PET-OMat-S (machine-learned potential) gives Ag5Zn2 in P-1 a min. optical phonon freq. at Γ (imag. as negative) of 67.89 cm⁻¹.
TASK predicts that MgCdSn2O4 in Pmm2 (remark: doubtful) has an effective mass of electrons of 0.45 m0.
HSE06 predicts that stannite Cu2CdSnS4 in I-42m (+1% uniaxial strain along [100]) has a calculated minimum direct band gap of 1.218 eV, an energy difference ΔE with respect to the unstrained lattice of 0.277 meV per atom and a uniaxial stress (+ tensile, − compressive) of 0.438 GPa. In experiments on unstrained Cu2CdSnS4 (I-42m), the band gap is 1.38 eV.
SCAN predicts that CaTa2O6 in P4/mmm (remark: doubtful: it includes the strain energy of another functional's geometry) has a formation energy per atom of -3.26 eV/atom.
PBEsol gives HfMoZr4N6 in Pm (-1.2% [001] uniaxial strain) an average volume per atom of 11.3 Å³/atom.
HSE06 gives WCo3 in Pm-3n (spin-polarized, FM) (remark: doubtful: it includes the strain energy of another functional's geometry) a formation energy per atom of 0.34 eV/atom.
HSE06+D3 gives C8H4As2 in P2_1/c an average volume per atom of 16.1 Å³/atom.
r2SCAN predicts that InGaAl3Sb5 in R3m ((0001) plane strained biaxially by +1.5%) has an energy difference ΔE with respect to the unstrained lattice of 4.824 meV per atom and an average in-plane stress (tensile positive) of 1.654 GPa.
SCAN predicts that CsAuF4 in P4/mmm has a formation energy per atom of -1.84 eV/atom.
LDA predicts that Hg2ZnSe3 in P-3m1 has an average volume per atom of 20.8 Å³/atom.
PBEsol predicts that Ti6NbAl5 in Cmmm (+2.4% biaxial (010) strain at constant perpendicular cell length) (remark: doubtful: the average over energy may be far from the value at the Fermi level itself, and can even change the other way) has a DOS within ~0.4 eV of EF of 0.927 states/eV per atom.
PBEsol predicts that CeRuFe in Imma has an average volume per atom of 16.1 Å³/atom.
LDA gives MgGeO3 in P4mm an average volume per atom of 11.1 Å³/atom. In the lab, MgGeO3 (C2/c) shows a volume of 10.88 Å³/atom (293 K, diffraction).
r2SCAN+D3(BJ) predicts that RhSeSO8 in Cm (at 2 GPa) has a magnetic moment of 0.09 μB/atom.
rVV10 gives CB4Cl6O in R3m (at 2 GPa) an average volume per atom of 18.7 Å³/atom. When CB4Cl6O (R3m) at ambient pressure is measured, the volume is 22.69 Å³/atom (292 K, diffraction).
HSE06 predicts that BaTaP2 in R-3m has a calculated band gap of 0.00 eV.
HISS predicts that La2Co4MgZn in Amm2 (remark: doubtful: it relaxed to a cell whose proportions differ from the given one's by over 8%) has a calculated band gap of 0.00 eV.
PBEsol gives ordered AlP0.625As0.375 in Pm a formation energy per atom of -0.52 eV/atom.
optB88-vdW gives YPt2Pb in P6_3/mmc (remark: doubtful: it includes the strain energy of another functional's geometry) a formation energy per atom of -0.76 eV/atom.
MS2 gives KFeAlH6 in P312 an effective mass of electrons of 1.55 m0.
PET-OMat-S (machine-learned potential) gives MnFe in Pm-3m a relative energy E_rel vs. the CuPt-type polymorph of 40.49 meV per atom.
vdW-DF-C09 gives Bi2CN2O2 in P-3m1 an average volume per atom of 15.8 Å³/atom.
r2SCAN predicts that ordered NaBr0.5I0.5 in P4/mmm has a calculated minimum direct band gap of 4.623 eV.
mBEEF predicts that La2Pd in Pnma has an average volume per atom of 28.6 Å³/atom.
r2SCAN gives YTaN2O in P4mm (at 10 GPa) a second-order elastic constant C13 of 147.1 GPa, a second-order elastic constant C33 of 242.7 GPa, a second-order elastic constant C44 of 46.82 GPa, a VRH Poisson's ratio of 0.338, a vL (polycrystal) of 6.028 km s⁻¹ and a transverse wave speed cT in a polycrystalline solid of 2.981 km s⁻¹.
PET-OMat-S (machine-learned potential) gives Zr3Co2PdAl3 in P-62m a bulk modulus B of 134 GPa.
r2SCAN predicts that Ga2Al4P3Sb3 in Pmm2 (remark: doubtful) has an effective mass of electrons of 0.19 m0.
r2SCAN predicts that beta′-TiCu4 (+4.5% biaxial (001) strain at constant perpendicular cell length) (remark: doubtful) has an energy difference ΔE with respect to the unstrained lattice of 42.75 meV per atom.
vdW-DF3-opt1 gives Ca3In2O6 in I4/mmm a min. optical phonon freq. at Γ (imag. as negative) of -158.4 cm⁻¹.
PET-OMat-S (machine-learned potential) gives Ta5Cr3 in P4/mmm an average volume per atom of 15.7 Å³/atom.
HSE06+D3(BJ) gives HfSn4S8Se2 in C2/m (-1.5% biaxial strain in the (001) plane) a calculated band gap of 1.09 eV.
EAM (force field) gives Ni3Ag2Cu2 in C2/m a Hill-averaged shear modulus GH of 21.98 GPa, a Hill-averaged Young's modulus of 61.97 GPa, a VRH Poisson's ratio of 0.410, a vL (polycrystal) of 3.960 km s⁻¹, a transverse wave speed cT in a polycrystalline solid of 1.547 km s⁻¹ and a Debye temperature ΘD from the average sound velocity of 219.8 K.